DFT results

r²SCAN run on tetragonal LaMg2Sn2 in I4/mmm finished: electronic density of states at the Fermi level N(EF) = 0.47 per eV per atom
r²SCAN run on tetragonal Fe2RuZnN in P4/mmm finished: bare Drude plasma energy = 3.17 eV, lowest bare plasma energy over all polarisations = 2.10 eV, lowest plasmon excitation energy = 14.48 eV, absorptance averaged over the solar spectrum in the opaque limit = 45 %, light transmittance τv of a 10 nm layer = 24 %, width of the energy range where the principal components of Re ε differ in sign = 0.00 eV
r2SCAN+rVV10 run on Sc3BrCl7 in Cm finished: charge-current spin polarization Pj = 100 %
r²SCAN run on tetragonal GdOsRhSi2 in I-4m2 finished: distance between the nearest osmium and silicon atoms = 2.38 Å, distance between the nearest rhodium and silicon atoms = 2.38 Å, distance between the nearest gadolinium and silicon atoms = 3.18 Å
r2SCAN+U run on orthorhombic Na2PuF6 in Immm finished: distance between the nearest plutonium and fluorine atoms = 2.19 Å, distance between the nearest sodium and fluorine atoms = 2.36 Å
r²SCAN run on monoclinic Na5Ca2Al(PO4)4 in Cc finished: elastic constant C46 = 3.2 GPa
r2SCAN+U run on SrZn2MnF8 in I-4 finished: distance between the nearest zinc and fluorine atoms = 1.92 Å, distance between the nearest manganese and fluorine atoms = 2.24 Å, distance between the nearest strontium and fluorine atoms = 2.42 Å
r²SCAN run on Y2Pd2Cu15 in R-3m finished: ⟨V_Bader⟩(Y) = 14.9 Å^3, ⟨V_Bader⟩(Pd) = 16.6 Å^3, ⟨V_Bader⟩(Cu) = 13.2 Å^3
r²SCAN run on orthorhombic Ti4PtC2 in Cmcm finished: ⟨q_Bader⟩(Ti) = 1.53 e, ⟨q_Bader⟩(Pt) = -2.10 e, ⟨q_Bader⟩(C) = -2.02 e
r2SCAN+rVV10 shifted to the HSE06 gap run on tetragonal GdErO2Br2 in P4mm finished: refractive index in the long-wavelength limit = 1.99, high-frequency dielectric constant = 3.97, RI at 589 nm = 2.03, birefringence in the long-wavelength limit = 0.089, birefringence at a wavelength of 589 nm = 0.095, νd = 39
r²SCAN run on cubic ZrNbZn4 in F-43m finished: electronic density of states at the Fermi level N(EF) = 0.48 per eV per atom
r²SCAN run on ScNi2RuB in P4/mmm finished: bare Drude plasma energy = 1.59 eV, lowest bare plasma energy over all polarisations = 1.40 eV, lowest plasmon excitation energy = 14.69 eV, absorptance averaged over the solar spectrum in the opaque limit = 44 %, light transmittance τv of a 10 nm layer = 18 %, width of the energy range where the principal components of Re ε differ in sign = 0.00 eV
r2SCAN+rVV10 shifted to the HSE06 gap run on tetragonal Ba4TiP4 in P4_2/nmc finished: refractive index in the long-wavelength limit = 2.87, high-frequency dielectric constant = 8.24, RI at 589 nm = 3.35, birefringence in the long-wavelength limit = 0.086, birefringence at a wavelength of 589 nm = 0.532, energy at which direct absorption first reaches 1 per micrometre = 1.45 eV
r²SCAN run on monoclinic CuF2 finished: maximum sphere-projected spin moment = 0.74 Bohr magnetons, relative energy of the lowest-lying non-altermagnetic spin structure (lowest altermagnet taken as zero) = -5.3 meV per magnetic atom; vs measured: ordered moment = 0.75 μB (monoclinic distorted rutile, for Cu, neutron powder diffraction)
r²SCAN run on tetragonal PrMo2Si2C in P4/mmm finished: absorption cross section per particle volume (C_abs/V) for a small sphere immersed in water, 400 to 700 nm = 13 μm²/μm³, absorption cross section per particle volume (C_abs/V) for a small sphere immersed in water, 700 to 1350 nm = 5.1 μm²/μm³
r2SCAN+U shifted to the HSE06 gap run on monoclinic KNaFeO3 in C2/c finished: calculated onset energy in excess of the band gap Eg = 0.05 eV, energy at which direct absorption first reaches 10 per micrometre = 2.87 eV, direct contribution to the absorption coefficient at 589 nm = 0.00 per μm, maximum theoretical PV efficiency for a 0.5-micrometer-thick absorber (direct absorption only) = 12.6 %
r2SCAN+U run on orthorhombic CoSc2IrO8 in Cmmm finished: modulus of the scandium nuclear quadrupole coupling e²Qq/h = 9.92 MHz, highest NQR transition frequency for Sc = 2.08 MHz
r2SCAN shifted to the HSE06 gap + spin-orbit coupling run on RbTlCu2Br4 in I222 finished: na(589 nm) = 2.06, nb(589 nm) = 2.03, refractive index at 589 nm for light polarized along c = 2.05
r2SCAN+rVV10 run on triclinic Sb11S18 in P1 finished: rigidity modulus = 11.4 GPa, Young's modulus E = 28.3 GPa, transverse contraction ratio = 0.24, ρ_calc = 4.32 g/cm³, bulk modulus B = 16.0 GPa, elastic anisotropy (universal index) = 2.9
r²SCAN run on tetragonal V7Si in I4/mmm finished: ⟨V_Bader⟩(V) = 12.4 Å^3, ⟨V_Bader⟩(Si) = 18.2 Å^3
r²SCAN run on orthorhombic SrIr2Zn5 in Immm finished: imaginary dielectric function ε2 (interband only) at 0.5 eV = 65, imaginary dielectric function ε2 (interband only) at 0.75 eV = 29, imaginary dielectric function ε2 (interband only) at 1 eV = 18, imaginary dielectric function ε2 (interband only) at 1.25 eV = 16, imaginary dielectric function ε2 (interband only) at 1.5 eV = 19, imaginary dielectric function ε2 (interband only) at 2 eV = 17
r²SCAN run on triclinic Tl2Te3O7 in P-1 finished: energy offset between the first and second valence bands = 0.01 eV
r²SCAN run on CaRh6Se8 in R-3 finished: PDOS(EF) of calcium 3d orbitals per eV per atom of Ca = 0.12, PDOS(EF) of rhodium 4d orbitals per eV per atom of Rh = 0.81, PDOS(EF) of selenium 4p orbitals per eV per atom of Se = 0.37
r²SCAN run on AgAu5 in P-62m finished: imaginary dielectric function ε2 (interband only) at 3 eV = 7.1, imaginary dielectric function ε2 (interband only) at 5 eV = 4.4